DFT results

RbNa2BiBr6 [R3]
functional: hybrid DFT (HSE06)
theoretical lowest direct bandgap: 4.584 eV

CuNO3 [R-3c]
functional: HSE12s
theoretical lowest direct bandgap: 1.883 eV

o-hafnium dioxide [Pca2₁], uniaxial ε_[001] = -4.5%, ε_⊥ = 0
functional: hybrid DFT (HSE06)
theoretical lowest direct bandgap: 6.199 eV
experimental value: unstrained HfO2 (monoclinic, P21/c): smallest direct gap = 5.61 eV (powder, 300 K, diffuse reflectance)

ordered Sn₀.₁Si₀.₄Ge₀.₅ [R3m]
functional: hybrid DFT (HSE06)
theoretical lowest direct bandgap: 0.483 eV

AlInWO6 [P312], +2% biaxial strain in the (10-10) plane
functional: hybrid DFT (HSE06)
theoretical lowest direct bandgap: 3.814 eV

PbAl₂S₄ [I422]
functional: optB88-vdW
theoretical lowest direct bandgap: 2.368 eV

HgAlTeBr [P3m1]
functional: DD-r2SCANH
theoretical lowest direct bandgap: 3.511 eV

strontium hafnium oxide [Cmcm]
functional: TPSSh
theoretical lowest direct bandgap: 4.975 eV
experimental value: SrHfO3 (Pnma): band gap = 6.1 eV (film, spectroscopic ellipsometry)

Mg₂Al₂Te₄Se [P3̄m1], under uniaxial strain of +1% in the [11̄00] direction
functional: ωB97X
theoretical lowest direct bandgap: 6.064 eV

BaZnTe₂O₇ [Ama2], (001) plane strained biaxially by -1%
functional: optB88-vdW
theoretical lowest direct bandgap: 2.131 eV

RbNaSe [P4/nmm]
functional: DFT-LDA
theoretical lowest direct bandgap: 1.756 eV

ordered MgS₀.₅Se₀.₅ [P4̄m2]
functional: M05
theoretical lowest direct bandgap: 5.319 eV

MgPb₂SSe₂ [P3m1]
functional: TASK
theoretical lowest direct bandgap: 1.964 eV

TlSbTeO6 [P312]
functional: LMBJ
theoretical lowest direct bandgap: 3.000 eV

Sn₃TeSe₅ [R3], (0001) plane strained biaxially by -1.5%
functional: DD-r2SCANH
theoretical lowest direct bandgap: 1.268 eV

B₃AlN₂As₂ [Cm]
functional: hybrid DFT (HSE06)
theoretical lowest direct bandgap: 0.379 eV
hole effective mass (harmonic mean over directions): 0.329 m0